In8Te2Se3S3, neutral Se-on-In antisite (Se_In) (site 7 of 8) in a sheet, simulation box of 32 atoms | HISS (remark: doubtful: the cell, or its vacuum, may be too small for this result) | CBM depth below vacuum 4.31 eV
KCuS (Pnma), (001) surface, 12.4 Å film | DFT (r2SCAN) | CBM depth below vacuum 2.43 eV
ZnLiKTe2 (C2/m, No. 12), (100) surface, 12.0 Å thick film | SCAN+rVV10 | CBM depth below vacuum 2.43 eV
MgSn3O4, sheet | HISS | CBM depth below vacuum 2.42 eV
KAsF6 (C2/m), (010) surface, 15.4 Å film | hybrid DFT (HSE06) | CBM depth below vacuum 3.02 eV
HPbOI, nanosheet | DFT (r2SCAN) | CBM depth below vacuum 2.92 eV
HgTlLiTe2 (C2/m, No. 12), (110) surface, 8.6 Å thick film | HISS | CBM depth below vacuum 3.36 eV
Sn2S3Te, nanosheet | TM | CBM depth below vacuum 5.23 eV
Mg5STe4 (I-4m2), (100) surface, 4.5 Å film | HSEsol (remark: doubtful: the cells may differ in a second way, such as a distortion that only some of them made, so their differences needn't come from the stated change) | CBM depth below vacuum 3.01 eV
cotunnite-type MnF2 (Pnma, No. 62), (010) surface, 10.5 Å thick film | N12 (remark: not the ground state) | CBM depth below vacuum 4.03 eV
RuGdO4 (P21/c, No. 14), (001) surface, 7.2 Å thick film | DFT-PBEsol (remark: not the ground state; doubtful) | CBM depth below vacuum 4.40 eV
TeO3, nanosheet | hybrid DFT (HSE06) | CBM depth below vacuum 6.17 eV
MgPbSnSe3 (P3m1), (11-20) surface, 8.3 Å film | HSEsol | CBM depth below vacuum 3.35 eV
AlIn4As2Sb3 (Imm2, No. 44), (100) surface, 8.9 Å thick film | N12-SX | CBM depth below vacuum 3.46 eV
ZrSnS3 (Pnma, No. 62), (010) surface, 3.7 Å thick film | HISS | CBM depth below vacuum 3.85 eV
Zn2Ge3O8, (100) film, about 10 Å thick (on the ordered crystal's own axes), with Mg for the outermost Zn | DFT (LDA) | CBM depth below vacuum 3.02 eV
AlAgSe2 (P42/m, No. 84), (101) surface, 4.3 Å thick film | HSEsol | CBM depth below vacuum 3.20 eV
TiVLiSe4 (Cm, No. 8), (010) surface, 8.7 Å thick film | DFT (r2SCAN) (remark: doubtful) | CBM depth below vacuum 5.15 eV
Zn3HgCdTe5 (R3m, No. 160), (11-20) surface, 6.6 Å thick film | HISS | CBM depth below vacuum 3.46 eV
Pd3Cs2S4 (Fmmm, No. 69), (110) surface, 5.4 Å thick film | hybrid DFT (HSE06) | CBM depth below vacuum 2.73 eV
CdGeBr4 (C2/m, No. 12), nanosheet, 1 layer thick | N12 | CBM depth below vacuum 3.55 eV
HBiSe2O6 (Cmc21, No. 36), nanosheet, 1 layer thick | HSE12 (remark: doubtful) | CBM depth below vacuum 2.33 eV
Al2O3 (C2/c, No. 15), (010) surface, 8.6 Å thick film | optB86b-vdW | CBM depth below vacuum 3.68 eV [measured: Al2O3 (phase not stated): electron affinity 1.92 eV]
Pb4SSe2Te (R3m, No. 160), (11-20) surface, 8.7 Å thick film | DFT (r2SCAN) | CBM depth below vacuum 3.37 eV
Sc2Te3 (Immm, No. 71), (010) surface, 14.4 Å thick film | hybrid DFT (HSE06) | CBM depth below vacuum 4.22 eV
MoTe2 (P-6m2, No. 187), nanosheet, 2 monolayers | HISS | CBM depth below vacuum 3.78 eV [measured: MoTe2 (P63/mmc): electron affinity 4.14 eV (film, 5.6 nm, UPS valence edge combined with the Tauc gap)]
SrTeO4 (Pbcn, No. 60), (100) surface, 8.4 Å thick film | HISS | CBM depth below vacuum 4.25 eV
ZnCdO2 (Pna21, No. 33), (010) surface, 6.9 Å thick film | DFT-PBEsol | CBM depth below vacuum 5.03 eV
AcNaTe2 (R-3m, No. 166), (11-20) surface, 9.4 Å thick film | N12-SX | CBM depth below vacuum 2.27 eV
CuCaAs (I41md, No. 109), (110) surface, 5.8 Å thick film | hybrid DFT (HSE06) | CBM depth below vacuum 3.19 eV
RbI3 (Pnma, No. 62), (010) surface, 13.1 Å thick film | hybrid DFT (HSE06) | CBM depth below vacuum 3.68 eV
ullmannite-type IrSbSe, (001) surface, 12.4 Å thick film | DFT (r2SCAN) | CBM depth below vacuum 4.59 eV